formula  space group  theory  remark  formation energy from the elements [eV per atom]  measured
post-aragonite CaCO<sub>3</sub>  #59  GGA-PBEsol  -  -2.2  CaCO3 (R-3c): formation enthalpy -1208 kJ/mol (298.15 K, Holland-Powell assessment of calorimetry and phase equilibria)
CaRhF6  R-3m  AM05  doubtful: it includes the strain energy of another functional's geometry  -2.4  -
Pt<sub>4</sub>CuZn<sub>3</sub>  #139  vdW-DF2  doubtful: it includes the strain energy of another functional's geometry  -0.5  -
Cu2TiS2Te  Imm2  MACE-MPA-0 (machine-learned potential)  -  -0.6  -
Al<sub>2</sub>CS  #166  PET-MAD-S 1.6 (machine-learned potential)  -  -0.5  -
Si4CSn2Ge  P1  r²SCAN  -  0.4  -
Ag<sub>2</sub>HgSnS<sub>3</sub>Se  #6  WC  doubtful: it includes the strain energy of another functional's geometry  -0.2  -
MoPt<sub>3</sub>Si<sub>5</sub>  #156  HSE  -  -0.4  -
Sr<sub>4</sub>Ir<sub>4</sub>Ga<sub>2</sub>PbGe  #107  optB88-vdW  doubtful: it includes the strain energy of another functional's geometry  -0.5  -
NbSe<sub>2</sub>  #186  r²SCAN+D3(BJ)  -  -1.0  -
YSeCl  #59  SevenNet-0+D3(BJ) (machine-learned potential)  -  -2.2  -
MgScIr4  F-43m  r²SCAN  -  -0.6  -
BeZnTe<sub>2</sub>  #122  HSE  -  -0.5  -
Sn<sub>3</sub>PbTe<sub>4</sub>  #221  TM  -  -0.3  -
CaMgGe2P4  I-4  HSE  -  -0.4  -
TiSn2S4Se2  Cm  rev-vdW-DF2  -  -0.7  -
HfPt<sub>2</sub>S<sub>2</sub>Se<sub>4</sub>  #156  PET-OMat-S (machine-learned potential)  doubtful: it includes the strain energy of another functional's geometry  -0.7  -
Hg<sub>2</sub>Sn<sub>2</sub>S<sub>3</sub>Te  #8  SevenNet-0 (machine-learned potential)  -  -0.2  -
Pt<sub>2</sub>NiCuAl<sub>6</sub>  #156  GGA-PBEsol  -  -0.7  -
C7H8P4Te  P21  DFT-LDA  doubtful: it includes the strain energy of another functional's geometry  0.2  -
Nb8Ru  I4/mmm  PET-OMat-S (machine-learned potential)  -  -0.1  -
MnPtCoAl  #216  OFR2  -  -0.6  -
Fr3HCl2  P-3m1  r²SCAN+SOC  -  -1.5  -
cubic double perovskite SFMO  -  r²SCAN+rVV10  doubtful: it includes the strain energy of another functional's geometry  -2.7  -
SrMgGa<sub>4</sub>  #187  HSE  doubtful: it includes the strain energy of another functional's geometry  -0.3  -
Cs<sub>2</sub>TaBr<sub>4</sub>I<sub>2</sub>  #139  r²SCAN-L  doubtful: it includes the strain energy of another functional's geometry  -1.5  -
TiTa<sub>2</sub>C  #65  SCAN  doubtful: it includes the strain energy of another functional's geometry  -0.4  -
Pd2AuGa  P42/mmc  PET-OMat-S (machine-learned potential)  -  -0.4  -
Sn<sub>5</sub>ZnSe<sub>3</sub>Te<sub>3</sub>  #156  HSE  doubtful: it includes the strain energy of another functional's geometry  -0.2  -
UCoGa5  P4/mmm  BEEF-vdW  -  -0.3  -
NpZn<sub>3</sub>  #221  optPBE-vdW  not the ground state  0.2  -
C12H8Br2AgN4  P-1  MS-B86bl  doubtful: it includes the strain energy of another functional's geometry  0.1  -